Simulation summary

Calculations on ordered Hf0.8Zr0.2S1.2Se0.8 (P3m1) with r²SCAN+D3(BJ) yield a V/N of 23.5 Å³/atom.
With GGA-PBEsol, we obtain for MgYAg2 intermetallic (P4/mmm) a V/N of 20.5 Å³/atom.
Calculations on InSnSb2 (indium tin antimonide) (R-3m) with PET-OMat-S (machine-learned potential) yield a V/N of 29.1 Å³/atom.
With GGA-PBEsol, we obtain for Li4Co intermetallic (I4/m) a V/N of 14.9 Å³/atom.
Calculations on VGaCo2 intermetallic (P4/mmm) with SevenNet-l3i5 (machine-learned potential) yield a V/N of 11.8 Å³/atom. Experimentally, VGaCo2 (Fm-3m) has a volume of 12.08 Å³/atom (diffraction).
Calculations on ZrAlGa2 intermetallic (P4/mmm) with r²SCAN+SOC yield a V/N of 17.0 Å³/atom.
Calculations on V4SiSe8 (F-43m) with GGA-PBEsol yield a V/N of 19.0 Å³/atom.
Calculations on Ni6In2N (nickel indium nitride) (Fm-3m) with HSE yield a V/N of 11.9 Å³/atom.
With r²SCAN, we obtain for Zn5S4Te (P3m1) (-1% uniaxial strain along [1-100]) a V/N of 21.2 Å³/atom.
With PET-OMAD-S (machine-learned potential), we obtain for Nb3Rh intermetallic (Pm-3n) a V/N of 16.7 Å³/atom. As measured, it has a volume of 16.73 Å³/atom (diffraction).
With HISS, we obtain for Ag3BiS4 (silver bismuth sulfide) (I-42m) a V/N of 25.1 Å³/atom.
Calculations on ordered Ga0.5Al0.5N (P3m1) (-1.2% biaxial strain in the (10-10) plane) with BEEF-vdW yield a V/N of 11.1 Å³/atom.
With SevenNet-0 (machine-learned potential), we obtain for RbPtO6Cl (P312) (+0.5% uniaxial strain along [0001]) a V/N of 15.4 Å³/atom.
With GGA-PBEsol, we obtain for Mg3HfTi2Zr3Pd3 (Cmm2) (remark: doubtful: it relaxed to a cell whose proportions differ from the given one's by over 8%) a V/N of 18.6 Å³/atom.
Calculations on In5AlAs6 (indium aluminum arsenide) (P3m1) (-1.5% uniaxial strain along [1-100]) with PET-MAD-S 1.6+D3(BJ) (machine-learned potential) yield a V/N of 26.9 Å³/atom.
Calculations on Ti2NiPd2 intermetallic (Cm) with r²SCAN (remark: doubtful: it relaxed to a cell whose proportions differ from the given one's by over 8%) yield a V/N of 14.4 Å³/atom.
With OFR2, we obtain for Hf3C2N (P-3m1) a V/N of 12.0 Å³/atom.
Calculations on MgBaAsH (P4/nmm) with GGA-PBEsol yield a V/N of 22.2 Å³/atom.
Calculations on CuHg2AlSe4 (copper mercury aluminum selenide) (I-42m) with TM yield a V/N of 24.9 Å³/atom.
With GGA-PBEsol, we obtain for two-layer pseudowollastonite (CaSiO3) (+1% biaxial strain in the (001) plane) a V/N of 13.3 Å³/atom. As measured, unstrained CaSiO3 (C2/c) has a volume of 13.27 Å³/atom (diffraction).
With MACE-MPA-0 (machine-learned potential), we obtain for MgCu2SiSeSTe2 (Cm) a V/N of 24.4 Å³/atom.
Calculations on TaWMo2 intermetallic (C2/m) with GGA-PBEsol yield a V/N of 15.9 Å³/atom.
Calculations on TaFeCoPb intermetallic (F-43m) with HSE yield a V/N of 15.5 Å³/atom.
Calculations on ordered CdS0.25Se0.25Te0.5 (I-42m) with HSE yield a V/N of 31.1 Å³/atom.